Calculated properties

W₄Mo in R3̄m, +2% biaxial (0001) strain at constant perpendicular cell length
functional: DFT (PBE)
density of states N(E) averaged over approximately E_F ± 0.2 eV: 0.468 states/eV per atom

BaSrIrO4 in I4mm
functional: DFT (PBEsol)
density of states N(E) averaged over approximately E_F ± 0.2 eV: 0.529 states/eV per atom

Co in Fm-3m
functional: DFT (PBEsol)
density of states N(E) averaged over approximately E_F ± 0.2 eV: 1.145 states/eV per atom
average Fermi velocity: 3.743 10⁵ m/s
spin polarisation in the vicinity of the Fermi level: -73.44 %
shear modulus (VRH average): 116.8 GPa
E_VRH: 301.8 GPa
elastic constant C11: 333.4 GPa
experiment: Young's modulus = 199.7 GPa (β (fcc), 298 K), C11 = 225 GPa (298 K); Co (P63/mmc): shear modulus = 76.3 GPa

Zr₂TiPtSi₄ in Pm, +2% biaxial (100) strain at constant perpendicular cell length
functional: SCAN
density of states N(E) averaged over approximately E_F ± 0.2 eV: 0.418 states/eV per atom

NiSi in Pmmn
functional: DFT (PBEsol)
density of states N(E) averaged over approximately E_F ± 0.2 eV: 0.277 states/eV per atom
average Fermi velocity: 5.861 10⁵ m/s

CaCuP in P6₃/mmc, under biaxial strain of -0.75% in the (0001) plane
functional: DFT (PBEsol)
remark: doubtful
density of states N(E) averaged over approximately E_F ± 0.2 eV: 0.131 states/eV per atom

L12 LuAl₃ in Pm3̄m
functional: DFT (PBE)
density of states N(E) averaged over approximately E_F ± 0.2 eV: 0.351 states/eV per atom

Hf₄ZrCN₄ in R3m, [11̄00] axis strained by +2.4%, remaining dimensions unchanged
functional: DFT (PBE)
density of states N(E) averaged over approximately E_F ± 0.2 eV: 0.310 states/eV per atom
strain energy per atom: 8.980 meV/atom
tension-positive uniaxial stress: 10.01 GPa

cubic double perovskite Sr₂MnMoO₆
functional: r2SCAN meta-GGA
density of states N(E) averaged over approximately E_F ± 0.2 eV: 0.325 states/eV per atom
spin polarisation in the vicinity of the Fermi level: 9.05 %
maximum spin magnetic moment on a single atom: 3.647 μ_B
experiment: Sr2MnMoO6 (P21/c): ordered moment = 4.17 μB (for Mn, 1.8 K, neutron powder diffraction)

LaOs₃Si₂ in P6/mmm
functional: WC
remark: doubtful
density of states N(E) averaged over approximately E_F ± 0.2 eV: 0.905 states/eV per atom

TiWPtCu in P4mm
functional: DFT (PBEsol)
density of states N(E) averaged over approximately E_F ± 0.2 eV: 1.089 states/eV per atom
average Fermi velocity: 1.989 10⁵ m/s

LaRu₂Ge₂ in I4/mmm, in the unit cell of LaMn₂Ge₂
functional: AM05
density of states N(E) averaged over approximately E_F ± 0.2 eV: 0.666 states/eV per atom